{"formula": "SrTiP2O8", "sg": "C2/m, no. 12", "lab value": "SrTiP2O8 (C2/c): volume = 12.90 Å³/atom (293 K, diffraction)", "xc": "MACE-MPA-0 (machine-learned potential)", "V/N [Å³/atom]": 13.6}
{"formula": "boron monoselenide", "sg": "R-3m, no. 166", "case": "+1.6% equibiaxial strain in (0001)", "xc": "HSE06+D3(BJ)", "V/N [Å³/atom]": 15.8}